First-principles data

Q: What does HSE06 hybrid DFT give for YScW10 in C2/m?
A: The average volume per atom is 16.7 A^3/atom.

Q: What does PET-OMAD-S (machine-learned potential) give for RbNaCdTe2 in I-4m2?
A: The average volume per atom is 33.6 A^3/atom.

Q: What does PET-OMat-S (machine-learned potential) give for wurtzite cadmium(II) selenide (under biaxial strain of -1.5% in the (11-20) plane)?
A: The average volume per atom is 29.5 A^3/atom.
Measurements on unstrained CdSe (P63mc) find a volume of 28.05 Å³/atom (diffraction).

Q: What does GGA-PBEsol give for InAlN2 in P-4m2 (at 3 GPa)?
A: The average volume per atom is 12.5 A^3/atom.

Q: What does HSE06 hybrid DFT give for BaSc2Y in P4/mmm?
A: The average volume per atom is 35.0 A^3/atom.

Task: estimate the r2SCAN+D3(BJ) result for TaTe2H in R3m.
Answer: average volume per atom 20.5 A^3/atom

Task: estimate the r2SCAN meta-GGA result for PbGe2SSeTe in I4mm.
Answer: average volume per atom 26.1 A^3/atom

Q: What does HSE06 hybrid DFT give for La2CrMoO8 in C2 (+3% uniaxial strain along [001])?
A: The average volume per atom is 13.7 A^3/atom.

Q: What does PET-MAD-S 1.6+D3(BJ) (machine-learned potential) give for Cs3PS3 in R3m?
A: The average volume per atom is 33.2 A^3/atom.

Q: What does EAM (force field) give for ZrCuAg2 in I-4m2?
A: The average volume per atom is 17.3 A^3/atom.

Q: What does HSE06 hybrid DFT give for Zr2SnN in R3m?
A: The average volume per atom is 17.1 A^3/atom.

Q: What does PET-MAD-S 1.6 (machine-learned potential) give for ZrTiCo2Cu2In2 in P-4m2 (under biaxial strain of -1.6% in the (110) plane)?
A: The average volume per atom is 14.9 A^3/atom.

Q: What does GGA-PBEsol give for VMo3Ga2C2 in P3m1?
A: The average volume per atom is 12.6 A^3/atom.

Task: estimate the BEEF-vdW result for InB4PSb4 in I-4.
Answer: average volume per atom 19.6 A^3/atom

Task: estimate the PET-OMAD-S (machine-learned potential) result for K2CdBr2Cl2 in C2/m (under biaxial strain of -1.5% in the (001) plane).
Answer: average volume per atom 29.4 A^3/atom

Task: estimate the GGA-PBEsol result for Sn5Ge3 in P1.
Answer: average volume per atom 26.6 A^3/atom

Q: What does HSE06+D3(BJ) give for sulfur(IV) oxide (SO2) in Aea2?
A: The average volume per atom is 18.1 A^3/atom.
Measurements on SO2 (Aea2) find a volume of 18.45 Å³/atom (143 K, diffraction).

Task: estimate the SevenNet-0 (machine-learned potential) result for W3Rh in Pm-3n.
Answer: average volume per atom 15.7 A^3/atom

Task: estimate the GGA-PBEsol result for Rh2LiSi2 in P4/mbm.
Answer: average volume per atom 13.3 A^3/atom

Q: What does AM05 give for LaYPtRh in Amm2?
A: The average volume per atom is 22.2 A^3/atom.

Task: estimate the HSE06 hybrid DFT result for Ta2Pd in P4/nmm (pressure: 2 GPa).
Answer: average volume per atom 16.8 A^3/atom

Task: estimate the HSE03+SOC result for Hf2WN3 in Immm.
Answer: average volume per atom 11.0 A^3/atom

Task: estimate the r2SCAN-L result for BaCdBiH in P3m1.
Answer: average volume per atom 27.4 A^3/atom

Q: What does r2SCAN+rVV10 give for HfNbVN3 in P312?
A: The average volume per atom is 10.7 A^3/atom.

Task: estimate the HSE06 hybrid DFT result for BaTiAs2 in P63/mmc (under biaxial strain of +1.2% in the (0001) plane).
Answer: average volume per atom 24.8 A^3/atom

Task: estimate the HISS result for PbGe2Si5 in Cm.
Answer: average volume per atom 22.4 A^3/atom

Q: What does GGA-PBEsol give for Ag2HgGeS3Te in Cm (under biaxial strain of +3% in the (001) plane)?
A: The average volume per atom is 24.6 A^3/atom.

Task: estimate the PET-OMat-S (machine-learned potential) result for MgWPt2 in P4/mmm.
Answer: average volume per atom 15.7 A^3/atom

Q: What does PET-OMat-S (machine-learned potential) give for WNbCN in Pmma?
A: The average volume per atom is 10.7 A^3/atom.

Task: estimate the r2SCAN meta-GGA result for Sr2AuSb in P4/mmm.
Answer: average volume per atom 30.7 A^3/atom

Q: What does MACE-MPA-0 (machine-learned potential) give for In3BSb4 in I-42m?
A: The average volume per atom is 30.9 A^3/atom.

Q: What does PET-MAD-S 1.6 (machine-learned potential) give for LuTaO4 in P2/c (+2.4% uniaxial strain along [010])?
A: The average volume per atom is 12.0 A^3/atom.
Experimentally, unstrained LuTaO4 (P2/c) has a volume of 11.92 Å³/atom (diffraction).